Simulation summary

AgInTe2 (I-42d) (at 3 GPa) was studied in HSE06, where its computed minimum direct energy gap equals 1.138 eV. When AgInTe2 (I-42d) at ambient pressure is measured, the smallest direct gap is 1.12 eV (300 K, absorption).

monoclinic HgMoO₄ (mercury molybdenum oxide) (C2/c, #15) was studied in vdW-DF, where its computed minimum direct energy gap equals 2.536 eV.

rhombohedral HfSe₂ (hafnium selenide) (R3̄m, #166) was studied in MS-PBEl, where its computed minimum direct energy gap equals 1.608 eV. Measurements on HfSe2 (1T, P-3m1) find a smallest direct gap of 2.02 eV (reflectivity).

tetragonal Ca₄SnTe₅ (calcium tin telluride) (I4/mmm, #139) (at 3 gigapascals) was studied in PBEsol, where its computed minimum direct energy gap equals 0.553 eV.